{"compound": "ScAuGe", "space_group": "F-43m", "method": "SCAN", "directional harmonic mean hole mass ⟨1/mh*⟩⁻¹ [m₀]": 0.205}
{"compound": "Cl2 P2 Ti1 Zr1", "space_group": "Pm", "method": "r²SCAN+D3(BJ)", "remark": "doubtful", "directional harmonic mean hole mass ⟨1/mh*⟩⁻¹ [m₀]": 1.190}
{"compound": "Ge1 S1 Se1 Sn1", "space_group": "Pmc2_1", "system": "two-dimensional structure, 1 layer", "method": "GLLB-SC", "directional harmonic mean hole mass ⟨1/mh*⟩⁻¹ [m₀]": 0.392}
{"compound": "ordered YbSe0.75S0.25", "space_group": "Pm-3m", "method": "r²SCAN+rVV10", "directional harmonic mean hole mass ⟨1/mh*⟩⁻¹ [m₀]": 0.365}
{"compound": "Na5Cl3I2", "space_group": "C2/m", "method": "PBE", "remark": "doubtful", "directional harmonic mean hole mass ⟨1/mh*⟩⁻¹ [m₀]": 1.130}
{"compound": "Ge2 Se1 Sn1 Te2", "space_group": "P3m1", "method": "r2SCAN", "directional harmonic mean hole mass ⟨1/mh*⟩⁻¹ [m₀]": 0.203}
{"compound": "ordered Sb2Se1.5S1.5", "system": "two-dimensional structure", "method": "LDA", "directional harmonic mean hole mass ⟨1/mh*⟩⁻¹ [m₀]": 0.534}
{"compound": "ordered ZnSe0.5Te0.5", "space_group": "P3m1", "method": "PBE+D3", "directional harmonic mean hole mass ⟨1/mh*⟩⁻¹ [m₀]": 0.227}
{"compound": "N4 Si1 Sn1 Zn2", "space_group": "Pc", "method": "revPBE", "directional harmonic mean hole mass ⟨1/mh*⟩⁻¹ [m₀]": 0.934}
{"compound": "indium gallium aluminum oxide InGa2AlO6", "space_group": "Cm", "method": "PBEsol", "remark": "doubtful", "directional harmonic mean hole mass ⟨1/mh*⟩⁻¹ [m₀]": 3.760}
{"compound": "SnCN2H5I2Br", "space_group": "Pm", "method": "LDA", "directional harmonic mean hole mass ⟨1/mh*⟩⁻¹ [m₀]": 0.071}
{"compound": "Ca2 Co1 O12 Si4 Zn1", "space_group": "C2", "method": "PBE+U", "remark": "doubtful", "directional harmonic mean hole mass ⟨1/mh*⟩⁻¹ [m₀]": 9.335}
{"compound": "barium lead tin oxide BaPbSn2O6", "space_group": "I-42m", "method": "optB86b-vdW", "directional harmonic mean hole mass ⟨1/mh*⟩⁻¹ [m₀]": 1.721}
{"compound": "zirconium molybdenum tungsten oxide Zr2MoWO10", "space_group": "Cm", "method": "PBEsol", "directional harmonic mean hole mass ⟨1/mh*⟩⁻¹ [m₀]": 1.924, "highest Γ-point phonon frequency of the simulation cell [1/cm]": 975.3}
{"compound": "Ge1 O7 Sc2 Si1", "space_group": "Cm", "method": "r2SCAN", "remark": "doubtful", "directional harmonic mean hole mass ⟨1/mh*⟩⁻¹ [m₀]": 2.942}
{"compound": "cadmium aluminum gallium sulfide Cd2Al3GaS8", "space_group": "C2", "method": "PBEsol", "remark": "doubtful", "directional harmonic mean hole mass ⟨1/mh*⟩⁻¹ [m₀]": 0.661}
{"compound": "rock salt LiBr", "method": "r2SCAN", "directional harmonic mean hole mass ⟨1/mh*⟩⁻¹ [m₀]": 0.926, "polycrystalline shear modulus in the Voigt-Reuss-Hill approximation [GPa]": 19.01, "E_Hill [GPa]": 46.62, "C11 [GPa]": 50.35, "C12 [GPa]": 17.38, "C44 [GPa]": 20.92, "experiment": "shear modulus = 14.7 GPa (rock salt, 300 K, Hill average of single-crystal elastic constants, ultrasonic pulse), Young's modulus = 37.67 GPa (NaCl structure, polycrystal, 298 K, Voigt-Reuss-Hill average of single-crystal constants, from single-crystal elastic constants), C11 = 39.4 GPa (single crystal, 298 K), C12 = 18.8 GPa (rock salt, single crystal), C44 = 19.3 GPa"}
{"compound": "scandium gallium aluminum nitride ScGa2AlN4", "space_group": "P2/m", "method": "PBE", "directional harmonic mean hole mass ⟨1/mh*⟩⁻¹ [m₀]": 0.585}
{"compound": "CuI", "space_group": "P3m1", "system": "sheet, 2 layers", "method": "PBE+D3(BJ)+SOC", "directional harmonic mean hole mass ⟨1/mh*⟩⁻¹ [m₀]": 0.415}
{"compound": "Cl1 Ga1 Te1", "space_group": "Pnnm", "method": "r²SCAN+D3(BJ)", "directional harmonic mean hole mass ⟨1/mh*⟩⁻¹ [m₀]": 0.368}
{"compound": "La4 O12 Si2 Zr1", "space_group": "R-3", "method": "PBEsol", "directional harmonic mean hole mass ⟨1/mh*⟩⁻¹ [m₀]": 1.484}
{"compound": "Al1 As1 In2 P2", "space_group": "Cm", "method": "PBEsol", "directional harmonic mean hole mass ⟨1/mh*⟩⁻¹ [m₀]": 0.165}
{"compound": "zinc mercury cadmium telluride Zn3HgCd4Te8", "space_group": "C2", "method": "PBEsol+D3(BJ)", "directional harmonic mean hole mass ⟨1/mh*⟩⁻¹ [m₀]": 0.144}
{"compound": "InGaSSe", "space_group": "R3m", "method": "rSCAN", "directional harmonic mean hole mass ⟨1/mh*⟩⁻¹ [m₀]": 0.327}